Simulation summary

- Al4P3As in Amm2, using the Ga4P3As cell parameters: HSE06@PBE theoretical E_g (direct) 2.173 eV
- ScAlN2 in P3m1, +1.2% uniaxial strain along [11-20]: PBE average strain perpendicular to the loading direction -0.427 %
- Cd3ZnS3Se in R3m: Stillinger-Weber (force field) Hill-averaged shear modulus G_H 38.41 GPa, Young's modulus E in the Hill approximation 96.24 GPa, C11 118.0 GPa, C12 40.58 GPa, C13 35.59 GPa, C33 124.1 GPa
- HfW2S3Se3, sheet, +1.5% biaxial strain in its plane: PBEsol (remark: doubtful) ionization potential (IP) 5.70 eV
- SnPt3Se8 in C2/m: rev-vdW-DF2 electronic DOS in a window of about ±0.4 eV centered on the Fermi energy 0.212 states/eV per atom
- iron platinum in Pm-3m: PBE (remark: not the ground state) net magnetization 1.70 Bohr magnetons per atom; vs experimental value: FePt (P4/mmm): net moment = 1.7 μB/atom
- MnRuPtNi9 in P4mm: MACE-MPA-0 (machine-learned potential) Hill-averaged shear modulus G_H 94.23 GPa, Young's modulus E in the Hill approximation 245.0 GPa, C11 289.3 GPa, C12 164.5 GPa, C13 162.6 GPa, C33 279.0 GPa
- molybdenum mononitride in P63/mmc, biaxial ε_∥ = +1%, (0001) plane: LDA lowest ω_opt(Γ) (< 0 if imaginary) 117.0 1/cm
- GeSc2Te4, ultrathin sheet, -1.2% in-plane biaxial strain: LDA (remark: doubtful) work function φ 5.16 eV
- zinc-blende SiGe, under +1.12% shear between [110] and [001]: PBEsol (remark: without LO-TO splitting) maximum zone-center phonon frequency (no LO-TO splitting) 408 1/cm; vs experimental value: Si0.5Ge0.5 (diamond-type random alloy, Fd-3m): highest zone-centre phonon = 490 cm⁻¹ (film, 300 K, Raman scattering)
- Mn2PAs in Pmc21: SevenNet-0 (machine-learned potential) cell volume per atom 13.0 Å³ per atom
- GeSc2S2Te2 in Imm2: PBE heat of formation -1.02 eV per atom
- HfZrNbN3 in P-3m1, +1% axial strain in the [11-20] direction: PBE cell parameter along the c axis 15.57 Å, volumetric mass density 9.698 g/cm^3, average nearest-neighbor distance ⟨d_NN⟩ 2.239 Å, shortest bond length from Zr to its first coordination sphere 2.276 Å, longest Zr–neighbour distance in the first coordination sphere 2.311 Å, average strain perpendicular to the loading direction -0.319 %
- InSbNi2O6 in R3, biaxial ε_∥ = -2%, (0001) plane: PW91+U highest spin magnetic moment among all atomic sites 1.710 Bohr magnetons; vs experimental value: unstrained InSbNi2O6 (trigonal corundum-related Ni3TeO6 type, R3): ordered moment = 1.89 μB (for Ni, 1.7 K, neutron powder diffraction)
- BaZnOSe in Pm: HSE03 theoretical E_g (direct) 1.739 eV
- Mn3AgN in P-4m2, under biaxial strain of +2% in the (001) plane, other dimensions fixed: PBEsol average nearest-neighbor distance ⟨d_NN⟩ 2.097 Å, shortest bond length from Ag to its first coordination sphere 2.702 Å, longest Ag–neighbour distance in the first coordination sphere 2.820 Å